Calculated properties

At the DFT-PBEsol level, LiGaS2 in I-42d shows a cell volume per atom of 20 Å³ per atom. In the lab, LiGaS2 (Pna21) shows a volume of 20.01 Å³/atom (diffraction). At the SevenNet-0 (machine-learned potential) level, RhNiP in P-62m shows a cell volume per atom of 12 Å³ per atom. At the DFT-PBEsol level, NiPt3TiSi3 in Cmm2 shows a cell volume per atom of 14 Å³ per atom. According to r²SCAN+D3(BJ), Sn4TeS7 in P3m1 has a cell volume per atom of 24 Å³ per atom. According to r²SCAN+D3(BJ), Pt₃S₂Se₆Sn in Pm has a cell volume per atom of 22 Å³ per atom. According to PET-OMat-S (machine-learned potential), Mn₅Ta₄Ti in P4/mmm has a cell volume per atom of 14 Å³ per atom. At the DFT-HSE06 level, Ca4GeTe4S in I4 shows a cell volume per atom of 30 Å³ per atom. At the DFT-HSE06 level, Au₂CsP in Cmcm shows a cell volume per atom of 32 Å³ per atom. At the DFT-r2SCAN level, cubic perovskite BaRuO3 in Pm-3m shows a cell volume per atom of 13 Å³ per atom. In the lab, BaRuO3 (R-3m) shows a volume of 13.78 Å³/atom (diffraction). At the DFT-r2SCAN level, Cu₃MgNi₃Sc₅ in Imm2 shows a cell volume per atom of 16 Å³ per atom. According to DFT-HSE06, CsRbK2Pd2Te4 in C2 has a cell volume per atom of 35 Å³ per atom. At the DFT-r2SCAN level, CuTeY₂ in Cmcm shows a cell volume per atom of 26 Å³ per atom. According to MACE-MPA-0 (machine-learned potential), AsInP₂Se₆ in P2₁ (remark: doubtful: it relaxed to a cell whose proportions differ from the given one's by over 8%) has a cell volume per atom of 30 Å³ per atom. At the rVV10 level, HfS₂SeTaTe in Pm shows a cell volume per atom of 24 Å³ per atom. At the MACE-MPA-0 (machine-learned potential) level, BaHfS₄Sr in I4mm shows a cell volume per atom of 27 Å³ per atom. At the DFT-HSE06 level, Cs2PbF6 in P-3m1 shows a cell volume per atom of 21 Å³ per atom. According to DFT-r2SCAN, BaO₃Ti in C2/m has a cell volume per atom of 16 Å³ per atom. In the lab, BaO3Ti (R3m) shows a volume of 12.84 Å³/atom (diffraction). According to DFT-PBEsol, Al₂GeLa₂Pb₃ in P3m1 has a cell volume per atom of 27 Å³ per atom. According to DFT-r2SCAN, BHf₄N₄Zr in I4/m has a cell volume per atom of 12 Å³ per atom. At the SevenNet-0 (machine-learned potential) level, Pt₂ScSi in Cmcm shows a cell volume per atom of 16 Å³ per atom. According to DFT-HSE06, FeGeScSiZr in Cm has a cell volume per atom of 16 Å³ per atom. At the DFT-PBEsol level, Al₃GaIn₂N₁₂Sc₆ in P1̄ shows a cell volume per atom of 11 Å³ per atom. At the DFT-HSE06 level, VWIrRh5 in Amm2 shows a cell volume per atom of 14 Å³ per atom. At the DFT-PBEsol level, SiTiV in P4/nmm shows a cell volume per atom of 14 Å³ per atom.